Calculations on Hf6Bi2P in P-62m with LDA yield a R(589 nm) of 58.13 %, a real part of the complex refractive index at 589 nm of 3.293, a 589 nm extinction coefficient of 3.609, a real part of the complex refractive index at 193 nm of 1.932 and a 193 nm extinction coefficient of 2.353.
Calculations on Ti2InN in P63/mmc with r²SCAN yield a lattice parameter along the a axis of 3.073 angstrom, a c lattice constant of 14.04 angstrom, a crystal density of 6.496 g/cm3, an average nearest-neighbor distance ⟨d_NN⟩ of 2.318 angstrom, a minimum first-shell distance around Ti of 2.099 angstrom and a maximum distance from Ti to its first-shell neighbors of 2.099 angstrom. Measurements on Ti2InN (P63/mmc) find a = 3.07, c = 13.97 Å (hexagonal) and a density of 6.54 g/cm³ (hexagonal, X-ray density).
With HSEsol, we obtain for MnFe4Co3 in Pmm2 (remark: doubtful: it relaxed to a cell whose proportions differ from the given one's by over 8%) a cell volume per atom of 12 A^3/atom.
With MS-B86bl, we obtain for beta-uranium disilicide (biaxial ε_∥ = +1%, (10-10) plane) a cell volume per atom of 18 A^3/atom. As measured, unstrained USi2 (P6/mmm) has a volume of 20.08 Å³/atom (diffraction).
Calculations on TaCo3Al2 in P4/mmm with PBEsol yield an enthalpy of formation of -0.5 eV/atom.
Calculations on CrRuFeAl in F-43m with PBEsol yield a R(589 nm) of 66.67 %, a real part of the complex refractive index at 589 nm of 5.032 and a real part of the complex refractive index at 193 nm of 1.011.
With r²SCAN, we obtain for Sr4Zr3TiO12 in P4/mmm (at 2 GPa) a lattice parameter along the a axis of 4.089 angstrom, a c lattice constant of 16.27 angstrom, a crystal density of 5.274 g/cm3, an average nearest-neighbor distance ⟨d_NN⟩ of 2.183 angstrom and an average distance from the Sr site to its 12 nearest neighbors of 2.887 angstrom.
Calculations on Hf2Ga2C in R-3m with r²SCAN yield an enthalpy of formation of -0.6 eV/atom.
Calculations on ZrTi2SnS8 in C2/m with PET-MAD-S 1.6 (machine-learned potential) yield a cell volume per atom of 22 A^3/atom.
With HSE06+D3(BJ), we obtain for C8H14O4 in P1 (at a pressure of 2 GPa) (remark: doubtful) an average electron effective mass of 6.38 m_0.
Calculations on ordered Hf0.75Zr0.25O2 in P-4m2 (biaxial ε_∥ = -1%, (001) plane) with GLLB-SC (remark: doubtful) yield a hole effective mass (harmonic mean over directions) of 1.293 m_0.
Calculations on HfVIr6 in Fm-3m with SevenNet-0 (machine-learned potential) yield a Voigt–Reuss–Hill shear modulus of 73.97 GPa, a Hill-averaged Young's modulus of 204.7 GPa, a single-crystal elastic constant C11 of 363.0 GPa, a single-crystal elastic constant C12 of 258.1 GPa, a single-crystal elastic constant C44 of 93.09 GPa and an isotropic Poisson ratio (VRH) of 0.384.